Relaxed structures from a DFT study of P on Al's site in AlN (P63mc)

They can include metastable forms and reference structures, such as a clean host or a free molecule. Learned potentials proposed many of the starting structures, and made any amorphous part.

A periodic cell (Al31N32P, charge +1, atomic moments summing to 0.7 μB), relaxed in r2SCAN with forces of up to 0.17 eV/Å left:
64
Lattice="7.7677 2.6908 -4.9791 -1.5535 8.0724 -4.9791 7.7677 2.6908 4.9791" pbc="T T T"
N 4.658 9.878 -8.053
N 7.768 9.878 -8.059
Al 3.103 8.966 -7.465
Al 6.215 8.977 -7.461
N 7.767 6.131 -5.619
N 4.654 6.282 -5.565
N 6.22 8.939 -5.559
N 9.307 8.94 -5.56
N 3.074 8.963 -5.562
N 10.893 11.685 -5.56
P 7.764 4.486 -5.084
Al 4.669 4.512 -4.967
Al 3.098 7.179 -4.962
Al 6.195 7.153 -4.968
Al 9.334 7.157 -4.963
Al 4.647 9.841 -4.965
Al 7.768 9.847 -4.958
Al 10.869 9.868 -4.978
Al 12.45 12.556 -4.964
N 1.563 4.492 -3.067
N 4.674 4.479 -3.079
N 10.863 4.478 -3.078
N 3.109 7.174 -3.063
N 6.227 7.167 -3.08
N 9.31 7.17 -3.073
N 12.415 7.179 -3.063
N 4.659 9.854 -3.068
N 7.763 9.858 -3.062
N 10.869 9.869 -3.079
N 13.972 9.876 -3.065
N 7.769 4.483 -2.728
Al 3.113 3.592 -2.485
Al 1.553 6.279 -2.482
Al 4.668 6.275 -2.482
Al 10.869 6.273 -2.481
Al 3.106 8.969 -2.482
Al 6.212 8.961 -2.485
Al 9.321 8.972 -2.485
Al 12.419 8.974 -2.488
Al 6.195 3.575 -2.421
Al 9.342 3.574 -2.422
Al 7.768 6.299 -2.421
N 1.422 0.974 -0.635
N 3.098 3.587 -0.586
N 4.659 6.278 -0.584
N 10.902 6.287 -0.579
N 14.108 6.355 -0.639
N 6.209 8.976 -0.586
N 9.308 9 -0.582
N 6.174 3.556 -0.534
N 9.367 3.561 -0.533
N 7.774 6.327 -0.534
Al 7.769 4.483 -0.095
Al 3.1 1.817 0.012
Al 4.646 4.489 0.017
Al 10.891 4.492 0.022
Al 6.202 7.185 0.016
Al 9.336 7.199 0.015
Al 7.741 9.862 0.011
N 7.765 4.486 1.822
N 10.877 4.492 1.919
Al 6.228 3.596 2.382
Al 9.301 3.597 2.388
Al 7.767 6.262 2.382
